Simulation summary

ordered In$_{0.5}$Ga$_{0.5}$S$_{0.75}$Se$_{0.25}$ (P3m1, no. 156), Br substitutional on S (BrS) (site 3 of 3), substituted fraction x = 1/12
functional: r2SCAN+D3(BJ)
remark: doubtful: it includes the strain energy of another functional's geometry
substitution energy: 1.05 eV

Al$_{6}$As$_{2}$PSb$_{3}$ (P31m, no. 157)
functional: PBEsol
calculated band-gap energy: 0.32 eV

orthorhombic BaBr$_{2}$, neutral Ba interstitial ($\mathrm{Ba_{i}}$), 24-atom supercell, Br-rich conditions
functional: PBEsol
E$_{form}$: 9.85 eV

FeVSi$_{2}$ (P2$_{1}$, no. 4), (100) slab, slab thickness = 9.1 Å
functional: PET-OMat-S (machine-learned potential)
E$_{surf}$: 2.20 J m⁻²

ordered Pt$_{2}$Ge$_{0.5}$Si$_{0.5}$ (C2/m, no. 12), In substitutional on Si (InSi), substituted fraction x = 1/4
functional: PBE
average DOS within approximately ±0.4 eV of the Fermi level: 0.298 states/eV per atom

LiNbO$_{3}$, film, in (10$\bar{1}$1) orientation,, thickness ≈ 9 Å, S substituted for the outermost O
functional: LDA
calculated minimum vertical band gap: 2.454 eV

Sn2S3Se (C2/m), sheet, 1 layer
functional: HSE06@PBE
calculated minimum vertical band gap: 1.950 eV

ordered In$_{0.5}$Ga$_{0.5}$As$_{0.5}$Sb$_{0.5}$ (R3m, no. 160), (11$\bar{2}$0) slab, slab thickness = 4.3 Å
functional: WC
remark: doubtful: it includes the strain energy of another functional's geometry
E$_{surf}$: 0.36 J m⁻²

SbAsO4 (P21/m), sheet, 1 layer
functional: rev-vdW-DF2
electron affinity χ: 3.46 eV

rock-salt SrO (Fm-3m), (110) surface, 7.2 Å film
functional: PBEsol
remark: doubtful: it includes the strain energy of another functional's geometry
E$_{surf}$: 1.19 J m⁻²

GaAl$_{2}$As$_{3}$ (I$\bar{4}$m2, no. 119), (100) slab, slab thickness = 8.0 Å
functional: LDA
ionization potential: 5.29 eV

BaAlSi (P-6m2), (11-20) surface, 8.6 Å film
functional: PBEsol
E$_{surf}$: 0.93 J m⁻²

K4ZnAsP (R3m), Li substituting for Zn, 1 in 4
functional: HSE06
remark: doubtful
cell spin magnetic moment: 1 μ_B

alpha-cristobalite SiO$_{2}$ (P4$_{1}$2$_{1}$2, no. 92), (001) slab, slab thickness = 5.3 Å
functional: HSE06@PBE
calculated band-gap energy: 5.26 eV
expt.: bulk SiO2 (phase not stated): band gap 8.8 eV (approximate value)

IrRu$_{3}$Se$_{8}$ (R$\bar{3}$, no. 148)
functional: PBEsol
remark: doubtful
average DOS within approximately ±0.4 eV of the Fermi level: 0.261 states/eV per atom

YAs (I4/mmm, no. 139)
functional: PBE
average DOS within approximately ±0.4 eV of the Fermi level: 0.126 states/eV per atom
intraband plasma frequency ω$_{p}$ (isotropic average): 2.249 eV
unscreened plasma energy in the basal plane: 2.237 eV
ħω_p,c: 2.273 eV
direction-averaged ρλ: 67.47 10⁻¹⁶ Ω m²
ρλ perpendicular to the c-axis: 68.05 10⁻¹⁶ Ω m²

W2CoB2 (Immm)
functional: PBE
mean atomic volume: 10.3 Å³ per atom
expt.: volume 10.26 Å³/atom (diffraction)

NbVO$_{5}$ (Cm, no. 8), (010) slab, slab thickness = 3.7 Å
functional: PBEsol
electron affinity χ: 4.63 eV

SnZnSe2 (R3m), sheet, 2 layers
functional: r2SCAN+D3(BJ)
remark: doubtful
ionization potential: 6.47 eV

ordered Ta$_{0.5}$Nb$_{0.5}$Se$_{4}$ (P422, no. 89)
functional: PET-MAD-S 1.6 (machine-learned potential)
B$_{0}$: 44 GPa

ordered Cd$_{0.5}$Hg$_{0.5}$Se (P3m1, no. 156), (11$\bar{2}$0) slab, slab thickness = 4.4 Å
functional: r2SCAN
remark: doubtful: it includes the strain energy of another functional's geometry
E$_{surf}$: 0.21 J m⁻²

vacancy-ordered double perovskite Cs$_{2}$SnBr$_{6}$ (Fm$\bar{3}$m, no. 225)
functional: HSE06@PBE
calculated band-gap energy: 2.37 eV

TiCrSi$_{2}$ (Imm2, no. 44)
functional: PBEsol
lowest optical phonon frequency at Γ (imaginary shown as negative): 165.8 cm^-1

LaPd$_{2}$Zn (P6$_{3}$/mmc, no. 194), (10$\bar{1}$0) slab, slab thickness = 11.4 Å
functional: PBE
E$_{vac}$ − E$_{F}$: 3.18 eV